Calculated properties

DFT (r2SCAN) run on body-centered cubic Li, neutral lithium interstitial (Li(i)), 54-atom cell finished: density of states N(E) averaged over approximately EF ± 0.4 eV = 0.428 states/eV per atom
revPBE run on Nb2C (P-3m1), neutral missing carbon atom (v(C)), 27-atom cell finished: density of states N(E) averaged over approximately EF ± 0.4 eV = 0.598 states/eV per atom
DFT (r2SCAN) run on C15 Ni2Hf finished: density of states N(E) averaged over approximately EF ± 0.4 eV = 0.654 states/eV per atom
SCAN run on Pd6Si2Ge (P-6) finished: density of states N(E) averaged over approximately EF ± 0.4 eV = 0.214 states/eV per atom
r2SCAN+D3(BJ) run on Ge4Si3C3 (Cm), Sb substituting for Ge (site 3 of 4), 1 in 12 finished: density of states N(E) averaged over approximately EF ± 0.4 eV = 0.155 states/eV per atom
optB86b-vdW run on AlTaTiC (P-3m1), aluminum-site silicon (Si(Al)), 1 in 8 finished: density of states N(E) averaged over approximately EF ± 0.4 eV = 0.331 states/eV per atom
optB88-vdW run on PaSO (F-43m) finished: density of states N(E) averaged over approximately EF ± 0.4 eV = 1.651 states/eV per atom
DFT (r2SCAN) run on Y2MgGe2 (P4/mbm), germanium-site silicon (Si(Ge)), 25% Si finished: density of states N(E) averaged over approximately EF ± 0.4 eV = 0.262 states/eV per atom
DFT (r2SCAN) run on PdNi3Si4 (Pm), Zn substituting for Ni (site 3 of 3), 8.33% Zn finished: density of states N(E) averaged over approximately EF ± 0.4 eV = 0.300 states/eV per atom
rev-vdW-DF2 run on InBi (P4/nmm), Zn substituting for In, 1 in 16 finished: density of states N(E) averaged over approximately EF ± 0.4 eV = 0.401 states/eV per atom
DFT-PBE run on Hf2Te3S3, two-dimensional crystal finished: density of states N(E) averaged over approximately EF ± 0.4 eV = 0.196 states/eV per atom
DFT-PBE run on NiCoSi4 (R-3m) finished: density of states N(E) averaged over approximately EF ± 0.4 eV = 0.220 states/eV per atom
DFT-PBEsol run on Ge7Si (R3) (remark: doubtful) finished: density of states N(E) averaged over approximately EF ± 0.4 eV = 0.181 states/eV per atom
DFT-PBE run on β-MoGe2 (I4/mmm), Ti substituting for Mo, under +1% of biaxial strain in the (001) plane, 1 in 9 finished: density of states N(E) averaged over approximately EF ± 0.4 eV = 0.306 states/eV per atom
WC run on ZrTa2HfSi4 (Pmm2) finished: density of states N(E) averaged over approximately EF ± 0.4 eV = 0.501 states/eV per atom
DFT-PBEsol run on Zr2CS MAX phase, zirconium-site hafnium (Hf(Zr)), 6.25% Hf finished: density of states N(E) averaged over approximately EF ± 0.4 eV = 0.224 states/eV per atom
DFT (r2SCAN) run on Ti3W3Al2C4 (P-3m1), Nb substituting for Ti (3-fold site), 1 in 12 finished: density of states N(E) averaged over approximately EF ± 0.4 eV = 0.338 states/eV per atom
DFT-PBE run on Sn4SiGe5 (Imm2), tin-site antimony (Sb(Sn)) (site 2 of 4), 5% Sb finished: density of states N(E) averaged over approximately EF ± 0.4 eV = 0.134 states/eV per atom
DFT-PBE run on β-Co finished: density of states N(E) averaged over approximately EF ± 0.4 eV = 1.116 states/eV per atom, spin polarisation of the electronic states near the Fermi level = -56.60 %, maximum local spin moment = 1.652 μB [measured: Co (cubic close-packed (fcc), nanocrystalline, Fm-3m): ordered moment = 1.8 μB (film, 21.6 nm, for Co, 300 K, SQUID magnetometry)]
DFT (r2SCAN) run on La4Sb3 (I-43d), neutral missing antimony atom (v(Sb)), 28-atom cell finished: density of states N(E) averaged over approximately EF ± 0.4 eV = 0.991 states/eV per atom
r2SCAN+D4 run on La2C2IBr, two-dimensional crystal finished: density of states N(E) averaged over approximately EF ± 0.4 eV = 0.270 states/eV per atom
MS2 run on AlCrTaC (P-3m1), tantalum-site titanium (Ti(Ta)), 25% Ti (remark: doubtful: the average over energy may be far from the value at the Fermi level itself, and can even change the other way) finished: density of states N(E) averaged over approximately EF ± 0.4 eV = 0.453 states/eV per atom
DFT-PBE run on GaAlNAs (P3m1), neutral Ga vacancy (4-fold site), 32-atom cell finished: density of states N(E) averaged over approximately EF ± 0.4 eV = 0.141 states/eV per atom
LAK run on NbTa5N6 (P-6) finished: density of states N(E) averaged over approximately EF ± 0.4 eV = 0.085 states/eV per atom
DFT (r2SCAN) run on LaRu3Si2 (P6/mmm), Ga substituting for Si, 16.7% Ga finished: density of states N(E) averaged over approximately EF ± 0.4 eV = 0.742 states/eV per atom
DFT-PBEsol run on Pt2SrBaAs2 (P-3m1), barium-site lutetium (Lu(Ba)), 1 in 4 finished: density of states N(E) averaged over approximately EF ± 0.4 eV = 0.469 states/eV per atom
DFT-PBEsol run on Ti5CN4 (C2/m), neutral missing titanium atom (v(Ti)) (next to 6 N), 30-atom cell finished: density of states N(E) averaged over approximately EF ± 0.4 eV = 0.302 states/eV per atom
DFT-PBEsol run on In3SbBi2 (P3m1), indium-site germanium (Ge(In)) (next to 1 Bi and 3 Sb), 16.7% Ge finished: density of states N(E) averaged over approximately EF ± 0.4 eV = 0.186 states/eV per atom
r2SCAN+D3(BJ) run on W2TiSnS8 (C2/m) finished: density of states N(E) averaged over approximately EF ± 0.4 eV = 0.389 states/eV per atom
rev-vdW-DF2 run on MoPI (P63mc), Te substituting for I, 1 in 8 finished: density of states N(E) averaged over approximately EF ± 0.4 eV = 0.283 states/eV per atom
DFT-PBE run on PbSi5Ge6 (P3m1) finished: density of states N(E) averaged over approximately EF ± 0.4 eV = 0.136 states/eV per atom
DFT-PBEsol run on C49 HfGe2, neutral missing germanium atom (v(Ge)) (6-fold site), 30-atom cell finished: density of states N(E) averaged over approximately EF ± 0.4 eV = 0.274 states/eV per atom